Computed values

formula  space group  system  functional  remark  result  observed
Al4SiC4  P63mc  -1% uniaxial strain parallel to [0001]  HSE06  -  calculated band gap 1.97 eV  unstrained Al4SiC4 (hexagonal wurtzite-type Al4SiC4, P63mc): band gap = 2.5 eV (phase modulated spectroscopic ellipsometry)
TaNb2MoCo8  P3m1  at 2.5 gigapascals  PBEsol  -  change in volume -0.920 %  -
CaTeSe2  P4mm  -  r²SCAN  doubtful: the k-mesh, or the interpolation on it, may be too coarse  density of states within about 0.2 eV of the Fermi level 0.014 states/eV per atom  -
MoSn2S4Se2  C2/m  -  rev-vdW-DF2  -  formation energy -0.44 eV/atom  -
Sr4CrFeO6  C2/m  -0.8% uniaxial strain parallel to [001]  vdW-DF2  -  magnetic moment 0.17 μB/atom  -
infinite-layer LaNiO2  -  +2.4% uniaxial strain parallel to [001]  HSE06  -  magnetic moment 0.24 μB/atom  -
Pt3Se4Te2  Cm  at 1.5 gigapascals  LDA  -  density of states within about 0.2 eV of the Fermi level 0.338 states/eV per atom  -
Sr2YO3  P-3m1  ordered, space group P-3m1, 17% unlike pairs  SevenNet-l3i5 (machine-learned potential)  -  elastic constant C44 46.31 GPa; highest zone-centre vibration of the computed cell 382.5 cm⁻¹; energy relative to the P-3m1 order with 33% unlike pairs -18.60 meV/atom; Poisson's ratio (Hill average) 0.281; longitudinal speed of sound in a polycrystal 5.369 km/s; transverse speed of sound in a polycrystal 2.966 km/s  -
CsIrF6  R-3m  -  r²SCAN  -  formation energy -2.12 eV/atom  -
YAl2N3  Amm2  -  mBJ  -  calculated band gap 2.34 eV  -
C6H2B2Cl2S4  P-1  at 2 gigapascals  rVV10  -  volume 15.0 Å³/atom  -
Fe3PtPdNi7  Pmmm  +1.8% shear strain between [010] and [001]  PBEsol  -  density of states within about 0.4 eV of the Fermi level 0.958 states/eV per atom; spin polarisation near the Fermi level -60.72 %; largest spin moment on one atom 2.932 μB; energy relative to the unstrained cell 1.635 meV/atom; shear stress 2.492 GPa  -